{"compound": "CsYCdBr₆", "space_group": "P312, trigonal", "method": "DFT-HSE06", "unit cell dimension a [angstrom]": 7.284, "cell length c [angstrom]": 8.147, "ρ [g/cm3]": 3.609, "average nearest-neighbor distance [angstrom]": 2.898, "minimum interatomic distance [angstrom]": 2.799}
{"compound": "Cu₂ZnGeSe₄", "space_group": "Fmm2, orthorhombic", "measured": "Cu2ZnGeSe4 (I-42m): volume 21.73 Å³/atom (diffraction)", "method": "DFT-r2SCAN", "atomic volume [Å³/atom]": 21.8}